- AgIn3 (P-6m2): DFT (r2SCAN) (remark: doubtful) mean Fermi velocity ⟨v_F⟩ 11.26 10⁵ m/s
- hcp Ag: MS2 (remark: doubtful) mean Fermi velocity ⟨v_F⟩ 12.79 10⁵ m/s
- NiAs-type SnCu: rev-vdW-DF2 (remark: doubtful) mean Fermi velocity ⟨v_F⟩ 9.142 10⁵ m/s
- alpha-NiS (#194), -2.4% [11̄00] uniaxial strain, lateral dimensions fixed: DFT (PBEsol) (remark: doubtful) mean Fermi velocity ⟨v_F⟩ 3.429 10⁵ m/s
- RhCuAl₂ (#156): optB88-vdW mean Fermi velocity ⟨v_F⟩ 5.455 10⁵ m/s
- Lu (#194), 2 GPa: DFT (PBE) (remark: doubtful) mean Fermi velocity ⟨v_F⟩ 3.055 10⁵ m/s
- α-Ti: DFT (PBEsol) mean Fermi velocity ⟨v_F⟩ 2.690 10⁵ m/s, G_Hill 44.92 GPa, aggregate Young's modulus Y (VRH) 119.7 GPa, C11 178.8 GPa, C12 91.91 GPa, C13 82.35 GPa [observed: shear modulus 44 GPa (alpha, hcp, commercially pure), Young's modulus 107 GPa (α (hcp), 298 K), C11 162.4 GPa (α, hexagonal close-packed, single crystal, 298 K, adiabatic), C12 92 GPa (hcp alpha, single crystal, ultrasonic), C13 66 GPa (single crystal)]
- hcp Re (P63/mmc), -3% biaxial strain in the (10-10) plane: DFT (PBEsol) (remark: doubtful) mean Fermi velocity ⟨v_F⟩ 4.847 10⁵ m/s
- CuAu-type NaBi: rev-vdW-DF2 mean Fermi velocity ⟨v_F⟩ 9.939 10⁵ m/s
- hcp Zn, ε_biax = -2.4% in the (0001) plane: DFT (PBE) (remark: doubtful) mean Fermi velocity ⟨v_F⟩ 13.93 10⁵ m/s
- auricupride (AuCu₃), 12 GPa: vdW-DF2 (remark: doubtful) mean Fermi velocity ⟨v_F⟩ 9.081 10⁵ m/s
- CdAg (#221): PBE+D3(BJ) (remark: doubtful) mean Fermi velocity ⟨v_F⟩ 14.58 10⁵ m/s
- AgAu (#156): BLYP (remark: doubtful) mean Fermi velocity ⟨v_F⟩ 13.01 10⁵ m/s
- Ti₂AgAl (#156): DFT (PBE) mean Fermi velocity ⟨v_F⟩ 2.574 10⁵ m/s
- ZrTaCu2 (P-6m2): LDA (VWN) (remark: doubtful) mean Fermi velocity ⟨v_F⟩ 3.351 10⁵ m/s
- HfN (P63/mmc), on the lattice of NbN: DFT (r2SCAN) (remark: doubtful) mean Fermi velocity ⟨v_F⟩ 5.455 10⁵ m/s
- TaNbC (P3m1): WC (remark: doubtful) mean Fermi velocity ⟨v_F⟩ 3.209 10⁵ m/s
- TiSe (#187): DFT (r2SCAN) mean Fermi velocity ⟨v_F⟩ 2.402 10⁵ m/s
- TaMo3 (P4/mmm): DFT (PBEsol) mean Fermi velocity ⟨v_F⟩ 6.815 10⁵ m/s, free-carrier plasma energy averaged over all directions 7.790 eV, intraband plasma energy for polarisation parallel to the basal plane 7.780 eV, c-axis Drude plasma frequency 7.809 eV, ρ_0λ averaged over transport directions 7.170 10⁻¹⁶ Ω m², product of resistivity and electron mean free path in the ab plane 7.191 10⁻¹⁶ Ω m²
- Au₃Pb (#221), keeping the Pd₃Pb lattice: DFT (PBEsol) (remark: doubtful) mean Fermi velocity ⟨v_F⟩ 8.844 10⁵ m/s
- Ag2CuIn (I-4m2), on the lattice of Ag2CuAl: DFT (PBE) (remark: doubtful) mean Fermi velocity ⟨v_F⟩ 11.09 10⁵ m/s
- Pd₂CuIn (#187), keeping the Ag₂CuIn lattice: r2SCAN+D3(BJ) mean Fermi velocity ⟨v_F⟩ 6.638 10⁵ m/s
- CaSn (#63): TPSS (remark: doubtful) mean Fermi velocity ⟨v_F⟩ 3.880 10⁵ m/s
- hexagonal close-packed Os: WC (remark: doubtful) mean Fermi velocity ⟨v_F⟩ 8.032 10⁵ m/s